## tetragonal LiNi2As2 in I4/mmm
r2SCAN results
incompressibility: 87 GPa

## Ni20Pd3B6 in Fm-3m
PBEsol results
calculated density: 9.10 g/cm³
Fermi-level density of states: 0.99 per eV per atom

## orthorhombic selenium monobromide (Se2Br2) in Aea2
r2SCAN+D4 results
enthalpy of formation: -0.1 eV/atom

## orthorhombic NaCuZrSe3 in Cmcm
PBE results
magnetic moment: 0.0 μB/atom

## beta-indium(II) selenide
HSE06 results
calculated smallest direct gap: 1.07 eV
experiment: band gap 1.27 eV (300 K, optical absorption)

## tetragonal (NH4)2(Br3)Br in P-42m
r2SCAN+rVV10 results
calculated smallest direct gap: 2.08 eV

## FeCoOsSi in F-43m
r2SCAN results
maximum magnetic moment on an individual atom: 3.09 μ_B
spontaneous magnetization: 1.20 T
abs((N_↑ − N_↓)/(N_↑ + N_↓)) at E_F: 73 %
energy advantage of parallel spin alignment over the best alternative arrangement: 177.7 meV per magnetic atom

## rhombohedral CsBiBr6 in R-3
r2SCAN+rVV10 results
atomic volume: 34 Å^3/atom

## hexagonal trilithium borate (Li3BO3) in P6_3/m
r2SCAN results
atomic volume: 8 Å^3/atom
experiment: Li3BO3 (P21/c): volume 8.74 Å³/atom (diffraction)

## monoclinic ZnInSnN3 in Cc
HSE06 results
calculated smallest direct gap: 1.04 eV

## orthorhombic Tl2PbO2 in Pna2_1
r2SCAN+rVV10 results
magnetic moment: 0.0 μB/atom

## hexagonal NaWN2 in P6_3/mmc
r2SCAN results
calculated density: 8.87 g/cm³
E_compound − E_competing phases: 51 meV per atom
energy of cohesion: 5.19 eV/atom
Fermi-level density of states: 0.35 per eV per atom

## tetragonal Lu2InAl2 in P4/mbm
r2SCAN results
calculated band gap: 0.0 eV

## Zr2Cu in P-62m
r2SCAN results
calculated density: 7.04 g/cm³
E_compound − E_competing phases: 113 meV per atom
energy of cohesion: 5.11 eV/atom
Fermi-level density of states: 1.22 per eV per atom

## α-gadolinium metaborate
r2SCAN results
remark: the magnetic order is undecided
magnetic moment: 0.7 μB/atom

## monoclinic NaLaNiRuO6 in C2/c, element: Na
r2SCAN+U results
V_avg for complete Na removal: 4.24 V